Computed values

NaMgAs (P4/nmm) was studied in HSE06, where its calculated E_gap equals 1.80 eV.
Within r2SCAN, harmonic, Hf3Ti2Sb3 (P63/mcm) is found to have a min. optical phonon freq. at Γ (DFT-r2SCAN, neg. if imag.) of -48 1/cm, a maximum Γ-point phonon frequency ω_max (r²SCAN, no non-analytic term correction) of 280 1/cm, a r2SCAN frequency of the softest cell-doubling mode (imaginary shown as negative) of -62 1/cm, a r2SCAN most negative phonon frequency (0 if no imaginary modes) of -62 1/cm and a highest lattice vibrational frequency from the r2SCAN meta-GGA of 280 1/cm.
GeSiS4 (I-4) was studied in r²SCAN, where its interband spacing to the next-higher band at the electron band edge equals 1.32 eV, its smallest separation ΔE_min to the next band for near-edge hole states equals 0.19 eV, its m_h* along the lightest direction equals 1.53 m_e, its hole effective mass in the heaviest direction equals 1.63 m_e, its energy separation between the VBM and the opposite-spin valence band edge equals 0.00 eV and its vertical energy spacing from the valence band edge to the next band below equals 0.58 eV.
rock-salt gallium nitride (Fm-3m) was studied in r²SCAN, where its bulk modulus equals 244 GPa. In experiments on GaN (Fm-3m), the bulk modulus is 208 GPa (rock salt, high-pressure phase, bulk sample, high-pressure X-ray diffraction).
Within r²SCAN, Cu16CoGa15Se24S8 (P1) is found to have a V/N of 20.9 A^3/atom.
Pr2NBrCl2 (Ibam) was studied in HSE06 (remark: 4f levels left out), where its calculated smallest direct gap equals 4.24 eV and its calculated energy gap including spin-orbit interaction equals 4.06 eV.
Within r²SCAN, FeCo6Ga5 (P-3m1) is found to have a calculated E_gap of 0.00 eV.
Within r²SCAN, Gd3Si2O8Br (Ima2) is found to have an E_f of -3.39 eV per atom.
ordered Mg0.25Zn0.75S (P-43m) was studied in HSE06, where its calculated E_gap equals 3.58 eV. Measurements on Mg0.25Zn0.75S (alloy, P63mc) find a band gap of 3.95 eV (film, 300 K, optical transmission).
Within r²SCAN, Pd5Se4 (P21/c) is found to have a bulk modulus of 110 GPa.
thallium magnesium fluoride (Pm-3m) was studied in r²SCAN, where its magnetic moment equals 0.00 μB per atom.
Within r²SCAN, a neutral Zn monovacancy in ZnHf3N2 (P63/mmc) is found to have a net moment change per monovacancy (ΔM_vac) of 0.00 Bohr magnetons.
Within r2SCAN, against HSE06's band edges, a substitutional Cu impurity at the Zn site in BeZnSi2As4 (I-4) is found to have an acceptor charge transition level referenced to the VBM of 0.09 eV and a depth of the deepest CTL from the closest band edge of 0.09 eV.
Within r2SCANh, BiIn26N27 (F-43m) is found to have a ρ_calc of 7.03 g/cm³ and an energy above the lowest-energy combination of other phases of 59 meV per atom.
Within r²SCAN, Er2CuGa (P4/mmm) is found to have a bulk modulus of 78 GPa.
Within HSE06, Ba3ZnTiWO9 (P63mc) (remark: without LO-TO splitting) is found to have a highest-frequency Γ mode without LO–TO splitting of 851 1/cm.
ZrAuZn2(331) (Fm-3m) was studied in r²SCAN, where its electron work function equals 4.33 eV.
Within r²SCAN, a Li interstitial in lutetium molybdate (Pbcn) is found to have a binding energy of a single interstitial Li atom of 1.03 eV, a voltage for inserting one lithium atom of 1.03 V, an effective volume of one added lithium atom of -26.4 Å3 and a change in total magnetic moment of the cell on adding one Li atom of 1 Bohr magnetons.
Ba2Ta2O7 (Cmcm) was studied in r²SCAN, where its ρ_calc equals 7.64 g/cm³, its energy above the lowest-energy combination of other phases equals 14 meV per atom and its atomization energy per atom equals 6.92 eV per atom.
Within HSE06, Sr2Ag(AsO4)2 (C2/m) is found to have a calculated smallest direct gap of 2.36 eV and a calculated energy gap including spin-orbit interaction of 2.22 eV.
Within HSE06 with spin-orbit coupling where it matters, averaged at 300 K, over all directions, ordered Ga0.5Al0.5As0.5P0.5 (I212121) is found to have an average effective mass of holes with the HSE06 hybrid functional of 0.55 m_e.
Ni6AlGe(111) (Fm-3m) was studied in r²SCAN, where its surface energy equals 1.93 J/m^2.
Within r²SCAN, Dy2CuAl3 (R-3m) is found to have a G-modulus of 58 GPa and a Young's modulus E of 142 GPa.
SrZr2N3(102) (Pnma) was studied in r²SCAN, where its surface energy equals 0.79 J/m^2.
The (001) surface of MgRuGe (P4/nmm) was studied in r²SCAN, where its H adsorption energy (r2SCAN) equals -0.04 eV, its E_ads of CH3 (r2SCAN) equals 0.58 eV and its r²SCAN adsorption energy difference ΔE_H − ΔE_CH3 equals -0.62 eV.
Within r²SCAN, ThSbSe (P4/nmm) is found to have an average surface energy of the equilibrium crystal shape of 0.61 J/m^2, a dominant facet family's share of the equilibrium crystal shape (ECS) area of 45 %, an equilibrium crystal shape (ECS) flatness of 1, a crystal elongation from the Wulff construction of 1.01, a particle sphericity from the Wulff construction of 0.93 and a ΔE_f (5 nm particle) of -1.318 eV per atom.
Within r²SCAN, Nb3Zn3C(211) (Fd-3m) is found to have a surface energy of 2.33 J/m^2.
Within r²SCAN, Pt4Ag(231) (I4/m) is found to have an electron work function of 5.17 eV.
A dilute Mn solute in V2FeB2 (P4/mbm) was studied in r²SCAN, where its manganese heat of solution equals -0.05 eV, its solution enthalpy ΔH_sol of Mn at the solid solubility limit equals -0.05 eV and its ΔV per Mn atom equals -0.9 Å3.
AuZr7O16 (P1) was studied in r²SCAN, where its ρ_calc equals 6.62 g/cm³, its energy above the lowest-energy combination of other phases equals 84 meV per atom and its atomization energy per atom equals 6.90 eV per atom.
Within r2SCAN+rVV10, Sc2TiN3 (P-3m1) is found to have a magnetic moment of 0.00 μB per atom.
A Si interstitial in iridium pernitride (P21/c) was studied in the study of a defect (r2SCAN, against HSE06's band edges), where its ΔE_f of the defect at midgap under optimal growth conditions for its formation equals 8.97 eV and its energy to form the interstitial from its elemental reservoir at a mid-gap Fermi level equals 5.97 eV.